compound; space group; system; method; remark; result; measured
Ga7AlSe5S3; P3m1; -; HSE06+D3; -; computed band gap 2.1 eV; -
CuBaSO; Pmmm, no. 47; -; MACE-MPA-0 (machine-learned potential); -; bulk modulus K 67 GPa; -
PtPdLa2Ge2N2; P-4m2, no. 115; -; PET-OMat-S (machine-learned potential); -; "elastic stiffness coefficient c44 65.01 GPa; Hill-averaged Poisson ratio 0.346"; -
BiSn2SbTe5; P1, no. 1; -; r2SCAN; -; "unit-cell parameter a 6.296 Å; unit-cell edge length b 7.702 Å; c-axis length 7.707 Å; calculated density 6.367 g cm⁻³; mean nearest-neighbor separation 2.983 Å"; -
C15H10Se2; P-1; -; LDA; -; average electron effective mass 3.44 m_e; -
GeSc4Se7; P-3m1, no. 164; +2.25% [11-20] uniaxial strain; HSE06; -; computed band gap 1.7 eV; -
AgAlSe2; P-4m2; -; HSEsol; -; "strong-absorption onset (α = 10 μm⁻¹) 3.582 eV; reflectance at 589 nm 19.70 %; 589 nm refractive index 2.593; extinction coefficient k at 589 nm 0.091; 193 nm refractive index 2.538; extinction coefficient k at 193 nm 1.621"; AgAlSe2 (chalcopyrite, I-42d): refractive index 2.47
C20H8N2S4; P21, no. 4; pressure: 4.5 GPa; rev-vdW-DF2; -; atomic volume 10 A^3/atom; C20H8N2S4 (P21) at ambient pressure: volume 12.16 Å³/atom (298 K, diffraction)
rock-salt GaP; Fm-3m, no. 225; -; WC; -; atomic volume 17 A^3/atom; GaP (F-43m): volume 20.24 Å³/atom (diffraction)
GaInLi2Se2Te2; C2, no. 5; -; TASK; -; hole eff. mass (directional harmonic avg.) 0.492 m_e; -
C2F3N; P21/c, no. 14; pressure: 1.5 GPa; DD-PBE0; -; computed lowest direct band-gap energy E_dir 11.94 eV; -
MoSe2; P-6m2, no. 187; pressure: 1 GPa; rev-vdW-DF2; -; atomic volume 22 A^3/atom; -
GaInZnSe3Te; P1, no. 1; -2.4% [100] uniaxial strain; revM06; -; computed band gap 3.4 eV; -
Co2B; P63/mmc, no. 194; -; r2SCAN+SOC; -; magnetization M 0.8 μB per atom; Co2B (I4/mcm): net moment 0.54 μB/atom (at a low temperature, by magnetometry, on a single crystal)
Sc4CoCu3; Pmm2; -; MACE-MPA-0 (machine-learned potential); -; formation energy per atom -0.3 eV atom⁻¹; -
Pb2TiSrO6; F-43m, no. 216; -; SevenNet-0 (machine-learned potential); without LO-TO splitting; highest-frequency Γ mode without LO–TO splitting 769 cm⁻¹; -